Simulation summary

Within BLYP, Sr2AuP (R3m, rhombohedral) is found to have a calculated bandgap of 0.64 eV.
ordered GaP0.5As0.25Sb0.25 (P3m1, trigonal) (on the lattice of Al4P2AsSb) was studied in PBEsol+D3, where its calculated bandgap equals 0.00 eV.
Within r²SCAN, Mg2TiO4 (C2/m, monoclinic) (on the lattice of Mg2HfO4) is found to have a mean distance to the closest neighbouring atom of 1.992 angstrom and an average of the 6 shortest interatomic distances from the Ti site of 2.049 angstrom.
Within PBEsol, ZrPtZn (P-62m, hexagonal) is found to have a cell volume per atom of 17.0 Å^3/atom.
MoNAs (Cmc21, orthorhombic) was studied in PET-MAD-S 1.6 (machine-learned potential), where its Hill-averaged shear modulus GH equals 137.1 GPa, its polycrystalline Young's modulus (Hill) equals 339.8 GPa, its Poisson's ratio from the Hill-averaged bulk and shear moduli equals 0.239, its longitudinal sound velocity vl (polycrystalline) equals 6.974 km/s, its speed of sound (shear waves, polycrystal) equals 4.083 km/s and its Debye temperature (elastic) equals 581.6 K.
YbPd2Si2 (I4/mmm, tetragonal) was studied in PBEsol (remark: without LO-TO splitting), where its highest Γ-point phonon frequency equals 422 cm⁻¹.
Within r²SCAN, YSc2InN4 (I-4m2, tetragonal) (-2.4% biaxial strain in the (001) plane) is found to have a (001) out-of-plane strain of 1.762 %.
Cd3In2GaP3Se3 (Cm, monoclinic) (at 2 GPa) was studied in r²SCAN, where its cell volume per atom equals 25.3 Å^3/atom.
Within HSE06, VWIrCu (Pmmm, orthorhombic) is found to have a density of states within about 0.2 eV of the Fermi energy of 0.437 states/eV per atom, an average electron speed at the Fermi level of 5.752 10⁵ m/s, a Hill-averaged shear modulus GH of 116.9 GPa, a polycrystalline Young's modulus (Hill) of 307.1 GPa, a Poisson's ratio from the Hill-averaged bulk and shear moduli of 0.314 and a longitudinal sound velocity vl (polycrystalline) of 5.350 km/s.
Within mBEEF, Y3MoO6 (R-3, rhombohedral) is found to have a largest local magnetic moment (spin contribution) of 2.499 Bohr magnetons.
ordered Mg0.5Zn0.5S0.25Te0.75 (Pmm2, orthorhombic) was studied in r²SCAN, where its length of lattice vector a equals 4.287 angstrom, its cell length b equals 8.690 angstrom, its unit cell dimension c equals 6.089 angstrom, its mass density equals 4.350 g/cm3, its mean distance to the closest neighbouring atom equals 2.550 angstrom and its min. S–1NN distance equals 2.456 angstrom.
HfSn2S5Se (Cm, monoclinic) (-4.5% uniaxial strain along [001], other dimensions held) was studied in PET-MAD-S 1.6+D3(BJ) (machine-learned potential), where its energy relative to the unstrained structure equals 10.56 meV/atom and its applied uniaxial stress (σ > 0 for tension) equals -3.488 GPa.
Within LDA, MgSbO3 (R-3, rhombohedral) is found to have a hole conductivity effective mass (directional harmonic mean) of 1.909 m0.
AgZnGe (F-43m, cubic) was studied in PBEsol, where its density of states within about 0.2 eV of the Fermi energy equals 0.330 states/eV per atom, its average electron speed at the Fermi level equals 10.81 10⁵ m/s, its ħω_p (directional average) equals 7.566 eV and its ρ0λ averaged over transport directions equals 9.719 10⁻¹⁶ Ω m².
WPt2Cu (P4/mmm) (+0.75% biaxial strain in the (100) plane) was studied in PBEsol, where its cell volume per atom equals 14.3 Å^3/atom.
ZrAgIn (P63/mmc) was studied in vdW-DF3-opt2, where its cell volume per atom equals 20.2 Å^3/atom.
CuAgIn2Se2Te2 (P1, triclinic) (+1.5% shear strain between [010] and [100]) was studied in HSE06, where its calculated bandgap equals 0.89 eV.
Li2GeTe3 (Imm2, orthorhombic) was studied in PET-OMAD-S (machine-learned potential), where its lowest optical phonon frequency at Γ (imaginary shown as negative) equals 31.38 cm⁻¹.
ordered In0.5Al0.5P (P3m1, trigonal) was studied in r²SCAN, where its lowest optical phonon frequency at Γ (imaginary shown as negative) equals 81.04 cm⁻¹, its Tr(κL)/3 at 300 K equals 44.02 W/m·K, its phonon thermal conductivity perpendicular to the c-axis at 300 K equals 49.96 W/m·K, its κph ∥ c at 300 K equals 32.16 W/m·K and its direction-averaged lattice contribution to the thermal conductivity at 300 K with every element isotopically pure equals 44.21 W/m·K.
Within DD-r2SCANH, Sr2AlNbO6 (Fm-3m, cubic) (+0.5% biaxial strain in the (110) plane) is found to have a calculated smallest direct gap of 5.436 eV.
Within HSE06, Mg2Zn3S3Te2 (R3m) (-1% uniaxial strain along [1-100]) is found to have a lowest optical phonon frequency at Γ (imaginary shown as negative) of 29.55 cm⁻¹.
α-quartz SiO2 (P3221, trigonal) (+0.5% uniaxial strain along [0001]) was studied in LDA, where its cell volume per atom equals 12.2 Å^3/atom. Measurements on unstrained SiO2 (P3221) find a volume of 12.56 Å³/atom (diffraction).
CsK3Cl4 (Cmmm) was studied in PBEsol, where its total (electronic + ionic) dielectric constant equals 6.0.
Within rVV10, SnTe (Pnma, orthorhombic) (at 2 GPa) is found to have a lowest optical phonon frequency at Γ (imaginary shown as negative) of 19.30 cm⁻¹.
Within PBEsol, BaPtSbGe2 (Fmm2, orthorhombic) is found to have a cell volume per atom of 23.0 Å^3/atom.
Ba2LaBiO6 (C2/m) (-3% uniaxial strain along [010]) was studied in HSE06 (remark: without LO-TO splitting), where its highest Γ-point phonon frequency equals 679 cm⁻¹.
Within HSE06+D3, ordered Mo0.5W0.5S3 (P4cc, tetragonal) is found to have a highest phonon frequency at q = 0 for the cell used in the calculation of 592.9 cm⁻¹.
BeSnPAs (Cc) was studied in r²SCAN, where its electron effective mass m* equals 0.32 m0.
Within r2SCAN+D3(BJ), 2H-VSe2 is found to have a lowest optical phonon frequency at Γ (imaginary shown as negative) of 24.09 cm⁻¹.
TiCoGe (P-62m, hexagonal) (+1.2% biaxial strain in the (0001) plane) was studied in r²SCAN, where its calculated bandgap equals 0.00 eV.
In3B2AsSb4 (R3m, rhombohedral) was studied in r²SCAN, where its mass density equals 5.746 g/cm3, its mean distance to the closest neighbouring atom equals 2.452 angstrom, its length of lattice vector a equals 4.190 angstrom, its unit cell dimension c equals 52.93 angstrom and its average of the 4 shortest interatomic distances from the B site equals 2.429 angstrom.
Within MACE-MPA-0 (machine-learned potential), Mo3N (P6322, hexagonal) (remark: without LO-TO splitting) is found to have a highest Γ-point phonon frequency of 458 cm⁻¹.